Calculated properties

| Formula | Space group | Method | Calculated density [g/cc] | Average nearest-neighbour interatomic distance [Å] | a [Å] | Cell parameter along the c axis [Å] | Mean distance between the copper site and the 6 closest atoms [Å] | expt. |
|---|---|---|---|---|---|---|---|---|
| delafossite copper scandium oxide | R3̄m | DFT-PBEsol | 4.569 | 1.982 | 3.176 | 17.54 | 2.076 | a = 3.22, c = 17.1 Å (3-layer polytype, powder) |